Formula, Space group, System, Theory, Remark, Result, expt.
Ba₂SnO₄, I4/mmm, -, GGA-PBE, -, shear modulus (Hill average) 51.28 GPa; Young's modulus (Hill average) 130.4 GPa; elastic constant C11 169.4 GPa; elastic constant C12 46.43 GPa; elastic constant C13 62.72 GPa, -
BaCoHfO₄, I4mm, -, GGA-PBEsol, -, density of states within about 0.2 eV of the Fermi level 0.377 states/eV per atom; spin polarisation near the Fermi level -69.96 %; largest spin moment on one atom 1.260 μB, -
NbBi, I4₁md, -0.8% biaxial strain in the (001) plane, GGA-PBE, -, "energy relative to the unstrained cell 1.829 meV/atom; mean in-plane stress, positive in tension -1.526 GPa", -
ordered WS₁.₅Se₀.₅, Pmm2, -, PBE+D3(BJ), -, formation energy -0.86 eV per atom, -
WMo₃Se₅Te₃, P3m1, at 4 GPa, rev-vdW-DF2, -, calculated smallest direct gap 0.860 eV, -
Sc₈P₃I₃, C2/m, "-1.5% uniaxial strain along [001], other dimensions held", GGA-PBE, -, "density of states within about 0.4 eV of the Fermi level 0.797 states/eV per atom; energy relative to the unstrained cell 1.603 meV/atom; uniaxial stress, positive in tension -1.519 GPa", -
In₂Ga₂AlN₅, C222₁, -1% uniaxial strain along [010], AM05, doubtful, hole mass (harmonic mean over directions) 0.287 m_e, -
BaSr₂Zr₃O₉, P3̄m1, -, rigid-ion Morse (force field), -, elastic constant C44 129.6 GPa; Poisson's ratio (Hill average) 0.264; longitudinal speed of sound in a polycrystal 7.536 km/s; transverse speed of sound in a polycrystal 4.268 km/s; elastic Debye temperature 579.2 K, -
KYS2, R-3m, +0.5% uniaxial strain along [11-20], GGA-PBEsol, -, volume 25.1 Å³ per atom, "unstrained KYS2 (R-3m): volume = 25.54 Å³/atom (293 K, diffraction)"
Pb2ZrNbO6, P4/mmm, at 12 GPa, r²SCAN, -, change in volume -5.672 %, -
TiPtSi, Pnma, +2% biaxial strain in the (010) plane, r2SCAN+rVV10, -, volume 14.9 Å³ per atom, -
Ta₂O₃Se, P3m1, -, PBE+D3(BJ), -, density 9.457 g/cm³; mean distance to the nearest neighbour 2.178 Å; lattice constant a 3.067 Å; lattice constant c 10.54 Å; mean distance from the O site to its 3 nearest neighbours 2.105 Å, -
Sr₂RuPbO₆, I4/m, -, r²SCAN, -, magnetic moment 0.25 μB per atom, -
LaLuNb₂O₈, I4̄, -, RPBE, doubtful, electron effective mass 2.31 electron masses, -
NbWSe4, P-6m2, -, rVV10, -, elastic constant C33 58.45 GPa; elastic constant C44 10.47 GPa, -
ordered Sn₀.₇₅Si₀.₂₅C, P4̄3m, +1.6% biaxial strain in the (001) plane, LDA, -, static dielectric constant 13.1, -